Formula & Space group & Case & lab value & Method & Remark & Result \\
\hline
SnPt₄Se₁₀ & #12 & - & - & LDA & - & density of states within about 0.4 eV of the Fermi energy 0.237 states/eV per atom \\
Ta₄C₃Si & #194 & - & - & r2SCAN & - & density of states within about 0.4 eV of the Fermi energy 0.346 states/eV per atom \\
Sn2PbSi & Pmm2 & In substituting for Sn (next to 2 Pb and 2 Sn), 6.25% In & - & PBEsol+D3(BJ) & - & density of states within about 0.4 eV of the Fermi energy 0.199 states/eV per atom \\
NbW₂CN₂ & #187 & - & - & PBEsol & - & density of states within about 0.4 eV of the Fermi energy 0.272 states/eV per atom \\
HfTiSe₂Te₂ & #156 & - & - & rev-vdW-DF2 & doubtful & density of states within about 0.4 eV of the Fermi energy 0.299 states/eV per atom \\
AlB2-type CrB2 & P6/mmm & - & ordered moment = 0.5 μB (for Cr, in a cycloidal order, by neutron scattering, on a very thin sample) & PBEsol & - & density of states within about 0.4 eV of the Fermi energy 0.678 states/eV per atom; largest on-site spin moment 1.130 μB \\
Al₁₃Os₄ & #12 & substitutional Ga impurity at the Al site (site 7 of 7), with 3.85% gallium & - & r2SCAN & - & density of states within about 0.4 eV of the Fermi energy 0.229 states/eV per atom \\
CoPtNi & #156 & - & - & PBE & - & density of states within about 0.4 eV of the Fermi energy 1.211 states/eV per atom; spin polarization near E_F -66.95 %; largest on-site spin moment 1.895 μB \\
TiSi2-type TiGe₂ & - & substitutional Ta impurity at the Ti site, with 12.5% tantalum & - & r2SCAN & - & density of states within about 0.4 eV of the Fermi energy 0.326 states/eV per atom \\
WMo₇N₈ & #10 & - & - & r2SCAN & - & density of states within about 0.4 eV of the Fermi energy 0.371 states/eV per atom \\
anti-CdI2-type Ta₂C & - & substitutional B impurity at the C site, substitution level 1/9 & - & PBEsol & - & density of states within about 0.4 eV of the Fermi energy 0.312 states/eV per atom \\
PtCuNi & F-43m & neutral Cu vacancy, 24-atom cell & - & PBEsol & doubtful & density of states within about 0.4 eV of the Fermi energy 1.375 states/eV per atom; spin polarization near E_F -51.00 % \\
CoCuInSb & #31 & substitutional As impurity at the Sb site, with 25% arsenic & - & optB86b-vdW & - & density of states within about 0.4 eV of the Fermi energy 0.627 states/eV per atom \\
Ti₃Co₃Ge₂Si & #174 & substitutional As impurity at the Ge site (next to 3 Co and 6 Ti), with 16.7% arsenic & - & PBE & - & density of states within about 0.4 eV of the Fermi energy 0.768 states/eV per atom \\
CuO & - & freestanding sheet & - & PBEsol & doubtful: the average over energy may be far from the value at the Fermi level itself, and can even change the other way & density of states within about 0.4 eV of the Fermi energy 0.451 states/eV per atom \\
Al₄HfZrC₅ & #8 & substitutional Si impurity at the C site (site 5 of 5), substitution level 1/15 & - & rev-vdW-DF2 & - & density of states within about 0.4 eV of the Fermi energy 0.174 states/eV per atom \\
Fe₅Co₄Pt & #123 & - & - & PBE & - & density of states within about 0.4 eV of the Fermi energy 0.741 states/eV per atom; spin polarization near E_F -54.54 %; largest on-site spin moment 2.841 μB \\
ZrNbC₂ & #166 & substitutional Mn impurity at the Nb site, substitution level 1/7 & - & PBEsol & - & density of states within about 0.4 eV of the Fermi energy 0.315 states/eV per atom; spin polarization near E_F -4.48 %; total spin magnetic moment of the cell 2.068 μB; largest on-site spin moment 2.233 μB \\
Sn₂Si₃Ge₅ & #8 & substitutional Sb impurity at the Sn site (site 2 of 2), substitution level 1/6 & - & AM05 & - & density of states within about 0.4 eV of the Fermi energy 0.160 states/eV per atom \\
TaNb₂Cr₃N₆ & #157 & - & - & optB86b-vdW & - & density of states within about 0.4 eV of the Fermi energy 0.591 states/eV per atom; spin polarization near E_F 1.41 %; largest on-site spin moment 1.734 μB \\
PtPdGeSi & P21/m & Cu substituting for Pt, 25% Cu & - & PBEsol & - & density of states within about 0.4 eV of the Fermi energy 0.302 states/eV per atom \\
Hf5Ga3 & P63/mcm & neutral Hf vacancy (15-fold site), 32-atom cell & - & PBE & doubtful: the average over energy may be far from the value at the Fermi level itself, and can even change the other way & density of states within about 0.4 eV of the Fermi energy 0.754 states/eV per atom \\
Sr₂N & #166 & substitutional B impurity at the N site, with 25% boron & - & PBEsol & - & density of states within about 0.4 eV of the Fermi energy 0.673 states/eV per atom \\
Ta₂BP & #166 & - & - & r2SCAN+D3(BJ) & - & density of states within about 0.4 eV of the Fermi energy 0.355 states/eV per atom \\